First-principles data

HSE06 predicts that the (110) face of Pd2ZrMg (Fm-3m, no. 225) (d_slab = 6.9 Å) (remark: doubtful: it includes the strain energy of another functional's geometry) has a γ_surf of 1.37 J/m². r²SCAN gives the (001) face of Fe3N2 (Pnma, no. 62) (d_slab = 22.0 Å) a net spin moment of 1.69 μB/atom. PBEsol predicts that Sr2Li3AgAl2Se8 (P2) has a mixing enthalpy with respect to I222 SrAg2AlSe4 and I222 SrLi2AlSe4 of -30.04 meV per atom. r²SCAN gives Al3Ga2N5 (R3m, no. 160) a calculated maximum bandgap in the neighbourhood of the Fermi energy of 3.394 eV and a calculated HOMO-LUMO gap of 3.394 eV. Experimentally, Al0.6Ga0.4N (alloy, wurtzite, P63mc) has a band gap of 4.72 eV (film, 295 K, optical transmission). rVV10 predicts that a two-dimensional crystal of Mn2SSe2 (R-3m, no. 166) (1-layer) has a mean nearest-neighbour (NN) spacing of 2.518 Å, a distance between the outermost atomic planes of 5.943 Å and a lattice parameter a of 3.563 Å. r²SCAN gives Al6Ga2N7P (P3m1, no. 156) a heat of formation of -1.20 eV atom⁻¹. r²SCAN gives a neutral C interstitial defect in Y8Ca (I4/mmm, no. 139) (27-atom supercell) a maximum atomic displacement in the host lattice of 0.107 Å. r²SCAN predicts that the (110) face of Ta2Zr4C5 (C2/m, no. 12) (d_slab = 9.3 Å) has an electronic DOS in a window of about ±0.2 eV centered on the Fermi energy of 0.471 states/eV per atom. r²SCAN gives the (11-20) surface of CaHfN2 (R-3m) (11.4 Å film) a γ_surf of 2.28 J/m². r²SCAN+SOC gives the (11-20) face of IrRu (P-6m2, no. 187) (d_slab = 4.1 Å) an E_vac − EF of 4.77 eV. PBEsol gives a Ge dopant on a Ga site (site 1 of 4) in Al3Ga4As6Sb (R3m, no. 160) (1 out of 12) (remark: doubtful: it relaxed to a cell whose proportions differ from the given one's by over 8%) a total spin magnetic moment of the cell of 0.373 μB and a largest atomic spin magnetic moment of 0.051 μB. PBEsol gives Ca3SnO (P4/mmm) a mean atomic volume of 21.8 Å3/atom. Experiment gives Ca3SnO (Pm-3m) a volume of 22.59 Å³/atom (diffraction). HISS predicts that the (110) surface of Ti4RhAg (P4/mmm) (6.4 Å film) has an E_vac − EF of 4.02 eV. PBEsol predicts that a Ni dopant on an Ag site in InAg2Au (I4/mmm, no. 139) (1 out of 18) has an electronic DOS in a window of about ±0.4 eV centered on the Fermi energy of 0.309 states/eV per atom. optPBE-vdW gives the (10-10) face of Ni2CoRu (R-3m, no. 166) (d_slab = 4.4 Å) an E_vac − EF of 4.91 eV. r²SCAN predicts that Mo2VTi2 (R-3m, no. 166) has a mean atomic volume of 15.4 Å3/atom. MS-B86bl predicts that Sb substituting for Cr in Cr2Ir (Fd-3m) (1 in 16) has a substitutional energy of 2.35 eV. HSE06 gives a (100) film of EuZnSbF (about 8 Å thick) a calculated band gap of 0.97 eV. r²SCAN predicts that In substituting for Zn (next to 3 Hf, 8 Ni and 3 Zn) in HfNi3Zn2 (P-3m1) (1 in 12) has a lattice parameter a of 4.195 Å, a c of 10.35 Å, a mean dopant-site bond length (CN = 14) of 2.776 Å and a relative change in volume per atom of 1.506 %. r²SCAN gives the (100) face of Be2SrPAs (I4mm, no. 107) (d_slab = 3.7 Å) (remark: doubtful: the cells may differ in a second way, such as a distortion that only some of them made, so their differences needn't come from the stated change) a z_max − z_min of the slab's atomic positions of 4.693 Å. LDA gives the (100) surface of CaAuCuGe2 (I-4m2) (6.3 Å film) a calculated band gap of 0.00 eV. r²SCAN predicts that the (11-20) surface of BaOsCoO6 (P312) (10.2 Å film) has a net spin moment of 0.11 μB/atom. r²SCAN+D3(BJ) predicts that the (110) surface of SrTl (Pm-3m) (17.0 Å film) has a γ_surf of 0.68 J/m². HSE06 gives an Ag dopant on an In site in B2 InRh (1 out of 16) an electronic DOS in a window of about ±0.4 eV centered on the Fermi energy of 0.268 states/eV per atom. HSE06 gives PtSeTe (P21/m, no. 11) an electronic DOS in a window of about ±0.2 eV centered on the Fermi energy of 0.241 states/eV per atom. PET-MAD-S 1.6 (machine-learned potential) predicts that Bi3SbS6 (Cmc21, no. 36) has a heat of formation of -0.35 eV atom⁻¹. HSE12s predicts that the (11-20) face of In4AuSb (R-3m, no. 166) (d_slab = 6.9 Å) (remark: doubtful: it includes the strain energy of another functional's geometry) has a γ_surf of 0.44 J/m². r²SCAN+rVV10 gives I substituting for Te (site 1 of 2) in SnTe2 (P63mc) (1 in 16) a substitutional energy of -0.91 eV. rev-vdW-DF2 predicts that Sb2AsS2 (C2/m, no. 12) has a mean atomic volume of 24.2 Å3/atom. Experiment gives Sb2AsS2 (C2/m) a volume of 24.04 Å³/atom (diffraction). PBEsol predicts that MoScB2 (Amm2, no. 38) has a mean atomic volume of 11.2 Å3/atom. r²SCAN predicts that a N dopant on a S site in SnPbLi2S2Se2 (C2, no. 5) (1 out of 8) has a calculated maximum bandgap in the neighbourhood of the Fermi energy of 2.030 eV and a calculated HOMO-LUMO gap of 0.000 eV. HSE06 gives the (101) face of Zn4Zr5Mg (P4/mmm, no. 123) (d_slab = 13.0 Å) an E_vac − EF of 3.86 eV.